Computed values

A F_O center in rutile IrO2 (1-in-16 replacement) was studied in rSCAN (remark: doubtful: it includes the strain energy of another functional's geometry), where its substitution energy E_sub equals 0.05 eV.
fcc Pd was studied in r2SCAN meta-GGA (remark: doubtful: the average over energy may be far from the value at the Fermi level itself, and can even change the other way), where its density of states N(E) averaged over approximately E_F ± 0.2 eV equals 2.002 states/eV per atom.
The (110) surface plane of LiPd2Cu in Fm-3m, No. 225 (8.5 Å thick film) was studied in DFT (PBE), where its nearest-neighbor distance averaged over all atoms equals 2.569 Å, its separation of the film's two opposite outermost atomic planes equals 6.915 Å and its shortest interatomic distance d_min equals 2.531 Å.
Within PBEsol+D3(BJ), a neutral Bi-on-Sb antisite (site 1 of 2) in Bi2Sb2Se3Te3 in Cm (30-atom cell, from the pure elements) (remark: doubtful: it includes the strain energy of another functional's geometry) is found to have a formation energy of -0.31 eV.
Within DFT (PBEsol), a neutral In interstitial in CuInS2 in P63/mmc (32-atom cell, from the pure elements) (remark: doubtful) is found to have a formation energy of 0.11 eV.
Within DFT (PBE), HfTiC2 in P3m1 is found to have a density of states N(E) averaged over approximately E_F ± 0.4 eV of 0.112 states/eV per atom.
Within DFT (PBEsol), a 2D form of TiSnS2Se2 in P2/m, No. 10 (2L) is found to have a work function Φ of 5.93 eV.
Within DFT (PBE), a 2D form of PtTe in R-3m, No. 166 (1 layer thick) is found to have a density of states N(E) averaged over approximately E_F ± 0.2 eV of 0.596 states/eV per atom.
Within DFT (PBEsol), Na3LiC2O6 in Cm, No. 8 (remark: doubtful: the cell and its end members may not have kept one structure) is found to have an enthalpy of mixing ΔH_mix from the C2/m end members Na2CO3 and Li2CO3 of 24.80 meV per atom.
Within DFT (PBEsol), the (100) surface plane of Mn2Sb in P4/nmm, No. 129 (9.7 Å thick film) (remark: not the ground state; doubtful: the cells may differ in a second way, such as a distortion that only some of them made, so their differences needn't come from the stated change) is found to have a nearest-neighbor distance averaged over all atoms of 2.506 Å, a separation of the film's two opposite outermost atomic planes of 7.870 Å and a shortest interatomic distance d_min of 2.350 Å.
The (110) surface plane of stishovite (SiO2) (14.8 Å thick film) was studied in HSE06@PBE, where its ionization potential equals 9.26 eV. In experiments on SiO2 (amorphous), the ionisation energy is 9.4 eV.
Within DFT (PBEsol), the (11-20) surface of Co3Ge2 in P-6m2 (5.8 Å film) is found to have a specific surface energy of 1.73 J/m^2.
A 2D form of GeSb2Se4 was studied in r2SCAN meta-GGA (remark: doubtful), where its ionization potential equals 5.81 eV.
Within DFT (PBE), Hf2CoNi3Si4 in Cm, No. 8 (remark: doubtful: it includes the strain energy of another functional's geometry) is found to have a formation energy per atom of -0.74 eV atom⁻¹.
Within PET-OMAD-S (machine-learned potential), the (010) surface plane of ZrTiSi2 in Pmc2_1, No. 26 (15.4 Å thick film) is found to have a specific surface energy of 2.33 J/m^2.
Within DFT (PBE), a 2D form of PtAsBr in P3m1, No. 156 (4L) (remark: doubtful: the smearing may have much effect on the result) is found to have an ionization potential of 5.29 eV.
zinc-blende CdSe in F-43m was studied in PET-OMAD-S (machine-learned potential), where its polycrystalline longitudinal sound velocity equals 3.539 km/s, its v_t (polycrystal) equals 1.611 km/s and its θ_D from elastic constants equals 177.7 K. In the lab, CdSe (P63mc) shows a longitudinal speed of sound of 3.86 km/s (single crystal, 300 K, piezoelectrically active mode) and a Debye temperature of 181.7 K (at 0 K). In the lab, CdSe (hexagonal, class 6mm, P63mc) shows a transverse speed of sound of 1540 m/s (piezoelectrically stiffened shear mode v4D).
Within MACE-MPA-0 (machine-learned potential), the (10-10) surface of wurtzite InAs in P63mc (14.9 Å film) is found to have a specific surface energy of 0.44 J/m^2. Measurements on InAs (F-43m) find a surface energy of 0.43 J/m² (single crystal, (110) face, indentation).
The (0001) surface of ilmenite-type MgGeO3 in R-3 (13.8 Å film) was studied in DFT-LDA, where its ionization potential equals 5.96 eV.
A N_O center in tetragonal rutile SnO2 (1-in-16 replacement) was studied in PBE+D3 (remark: doubtful: it includes the strain energy of another functional's geometry), where its substitution energy E_sub equals 4.06 eV.
A sheet of As2Te3 in C2/m (3 layers) was studied in PBE+D3(BJ), where its cleavage energy E_cl equals 0.62 J/m^2.
Within Stillinger-Weber (force field), Cd4Zn2Te3S3 in C2, No. 5 is found to have a VRH shear modulus G of 28.37 GPa, an E_VRH of 73.29 GPa, a max. Γ phonon freq. (computed cell) of 409.3 1/cm, an enthalpy of mixing ΔH_mix from the C2 end members Cd2ZnTe3 and Cd2ZnS3 of 38.48 meV per atom, an isotropic Poisson ratio (VRH) of 0.292 and a polycrystalline longitudinal sound velocity of 4.246 km/s.
A V_Mn^0 center in MnFePtNi in P4mm, No. 99 (relative to the pure elements, supercell of 32 atoms) was studied in PET-OMat-S (machine-learned potential), where its formation energy equals 1.32 eV.
InBGa4Al6Sb12 in Cm, No. 8 was studied in TPSS (remark: doubtful), where its m_e* equals 0.09 m₀.
A 2D form of B6C3SeS2 was studied in DFT (PBEsol) (remark: doubtful), where its EA equals 3.69 eV.
Within PET-OMat-S (machine-learned potential), the (010) surface of TiVSi4 in Amm2 (7.0 Å film) is found to have a specific surface energy of 1.83 J/m^2.
Within DFT (PBEsol), Cd4SSeTe2 in Cm is found to have a length of lattice vector a of 7.615 Å, a lattice constant b of 4.410 Å, a c-axis length of 14.62 Å, a volumetric mass density of 5.605 g/cm³, a nearest-neighbor distance averaged over all atoms of 2.654 Å and an average distance d_avg from Cd to the 4 nearest atoms of 2.702 Å.
The (11-20) surface plane of δ-WN in P-6m2, No. 187 (7.1 Å thick film) was studied in DFT (PBEsol), where its density of states N(E) averaged over approximately E_F ± 0.2 eV equals 0.648 states/eV per atom.
A V_Al^0 center (6-fold site) in YScAlN3 in Pm, No. 6 (relative to the pure elements, supercell of 24 atoms) was studied in optB88-vdW (remark: doubtful: it includes the strain energy of another functional's geometry), where its formation energy equals 8.06 eV.
tetragonal ZnF2 was studied in r2SCAN meta-GGA, where its atomic volume equals 11.6 Å3/atom. In experiments on ZnF2 (P42/mnm), the volume is 11.56 Å³/atom (diffraction).
Within DFT (PBE), a 2D form of Mn2P2As3Cl3 in P31m, No. 157 (2L) (remark: doubtful) is found to have a work function Φ of 5.78 eV.
Within r2SCAN meta-GGA, the (10-10) surface plane of lonsdaleite (C) (17.4 Å thick hydrogen-passivated film) is found to have an ionization potential of 2.85 eV.